Simulation summary

We ran r²SCAN+rVV10 on Cl₈Na₂Sr₃ (C2/m) and found that its electron effective mass mn* (density of states) is 0.45 mₑ, its electron effective density of states (Nc) at room temperature is 7.6e+18 cm⁻³, its energy separation between the two lowest conduction bands is 0.51 eV, its hole effective mass is 4.2 mₑ, its mdh* is 6.7 mₑ and its hole effective density of states (Nv) at room temperature is 4.4e+20 cm⁻³.

We ran r²SCAN+U on ClO₄PV (C2/c) and found that its electron effective mass mn* (density of states) is 5.4 mₑ, its electron effective density of states (Nc) at room temperature is 3.1e+20 cm⁻³, its energy offset of the next same-spin conduction band is 0.00 eV, its hole effective mass is 6.7 mₑ, its mdh* is 11 mₑ and its hole effective density of states (Nv) at room temperature is 9.6e+20 cm⁻³.

We ran r²SCAN+rVV10 on C₂₄H₁₈CuN₈O₂ (P1̄) and found that its electron effective mass mn* (density of states) is 11 mₑ, its electron effective density of states (Nc) at room temperature is 9.7e+20 cm⁻³, its energy offset of the next same-spin conduction band is 0.10 eV, its hole effective mass is 41 mₑ, its mdh* is 11 mₑ and its hole effective density of states (Nv) at room temperature is 9.3e+20 cm⁻³.

We ran r²SCAN on GeN₂Sr (P2₁/c) and found that its electron effective mass mn* (density of states) is 0.32 mₑ, its electron effective density of states (Nc) at room temperature is 4.6e+18 cm⁻³, its energy separation between the two lowest conduction bands is 1.15 eV, its hole effective mass is 2.7 mₑ, its mdh* is 8.3 mₑ and its hole effective density of states (Nv) at room temperature is 6e+20 cm⁻³.

We ran r²SCAN+rVV10 on Y2Se3 (Fddd) and found that its electron effective mass mn* (density of states) is 0.90 mₑ, its electron effective density of states (Nc) at room temperature is 2.2e+19 cm⁻³, its energy separation between the two lowest conduction bands is 0.00 eV, its hole effective mass is 0.88 mₑ, its mdh* is 1.3 mₑ and its hole effective density of states (Nv) at room temperature is 3.8e+19 cm⁻³.

We ran r²SCAN+U on FeO₆SbSr₂ (P1̄) and found that its electron effective mass mn* (density of states) is 2.0 mₑ, its electron effective density of states (Nc) at room temperature is 7.2e+19 cm⁻³, its energy offset of the next same-spin conduction band is 0.11 eV, its hole effective mass is 0.97 mₑ, its mdh* is 2.3 mₑ and its hole effective density of states (Nv) at room temperature is 8.5e+19 cm⁻³.

When Ca3(BH4)3(BO3) (Cmc21) is calculated with r²SCAN, the electron effective mass mn* (density of states) is 0.98 mₑ, the electron effective density of states (Nc) at room temperature is 2.4e+19 cm⁻³, the energy separation between the two lowest conduction bands is 0.42 eV, the hole effective mass is 2.9 mₑ, the mdh* is 3.1 mₑ and the hole effective density of states (Nv) at room temperature is 1.4e+20 cm⁻³.

We ran r²SCAN on beta-Ba₃Ge₄ and found that its electron effective mass mn* (density of states) is 0.71 mₑ, its electron effective density of states (Nc) at room temperature is 1.5e+19 cm⁻³, its energy separation between the two lowest conduction bands is 0.19 eV, its hole effective mass is 1.4 mₑ, its mdh* is 4.0 mₑ and its hole effective density of states (Nv) at room temperature is 2e+20 cm⁻³.

We ran r²SCAN on AlH₆KMn (P6̄m2) and found that its electron effective mass mn* (density of states) is 4.3 mₑ, its electron effective density of states (Nc) at room temperature is 2.2e+20 cm⁻³, its energy offset of the next same-spin conduction band is 0.34 eV, its hole effective mass is 3.7 mₑ, its mdh* is 7.1 mₑ and its hole effective density of states (Nv) at room temperature is 4.8e+20 cm⁻³.

We ran r²SCAN+rVV10 on W3Se2S4 (P3m1) and found that its electron effective mass mn* (density of states) is 1.7 mₑ, its electron effective density of states (Nc) at room temperature is 5.6e+19 cm⁻³, its energy separation between the two lowest conduction bands is 0.01 eV, its hole effective mass is 0.82 mₑ, its mdh* is 1.3 mₑ and its hole effective density of states (Nv) at room temperature is 3.6e+19 cm⁻³.

When HfLa₂O₅ (Pnma) is calculated with r²SCAN, the electron effective mass mn* (density of states) is 0.60 mₑ, the electron effective density of states (Nc) at room temperature is 1.2e+19 cm⁻³, the energy separation between the two lowest conduction bands is 0.34 eV, the hole effective mass is 4.1 mₑ, the mdh* is 9.0 mₑ and the hole effective density of states (Nv) at room temperature is 6.8e+20 cm⁻³.

When orthorhombic CsPbBr3 (Pnma) is calculated with r²SCAN+rVV10, the electron effective mass mn* (density of states) is 0.47 mₑ, the electron effective density of states (Nc) at room temperature is 8.1e+18 cm⁻³, the energy separation between the two lowest conduction bands is 0.00 eV, the hole effective mass is 0.29 mₑ, the mdh* is 0.28 mₑ and the hole effective density of states (Nv) at room temperature is 3.6e+18 cm⁻³. Measurements on it find a hole mass of 0.26 m_e (angle-resolved photoelectron spectroscopy).

When Li2La3CmSb2O12 (P1) is calculated with r²SCAN, the electron effective mass mn* (density of states) is 0.94 mₑ, the electron effective density of states (Nc) at room temperature is 2.3e+19 cm⁻³, the energy offset of the next same-spin conduction band is 0.11 eV, the separation between the spin-up and spin-down conduction band minima is 0.06 eV, the hole effective mass is 14 mₑ and the mdh* is 9.9 mₑ.

We ran r²SCAN+U on CaCoO₆Os (P312) and found that its electron effective mass mn* (density of states) is 11 mₑ, its electron effective density of states (Nc) at room temperature is 9.1e+20 cm⁻³, its energy offset of the next same-spin conduction band is 0.05 eV, its hole effective mass is 9.8 mₑ, its mdh* is 8.8 mₑ and its hole effective density of states (Nv) at room temperature is 6.6e+20 cm⁻³.

When Ba2SnS4 (Pna21) is calculated with r²SCAN+rVV10, the electron effective mass mn* (density of states) is 2.9 mₑ, the electron effective density of states (Nc) at room temperature is 1.2e+20 cm⁻³, the energy separation between the two lowest conduction bands is 0.00 eV, the hole effective mass is 2.5 mₑ, the mdh* is 2.1 mₑ and the hole effective density of states (Nv) at room temperature is 7.8e+19 cm⁻³.

When HgI₆TiV (P312) is calculated with r²SCAN+U+rVV10, the electron effective mass mn* (density of states) is 3.5 mₑ, the electron effective density of states (Nc) at room temperature is 1.6e+20 cm⁻³, the energy offset of the next same-spin conduction band is 0.03 eV, the separation between the spin-up and spin-down conduction band minima is 0.29 eV, the hole effective mass is 0.42 mₑ and the mdh* is 0.34 mₑ.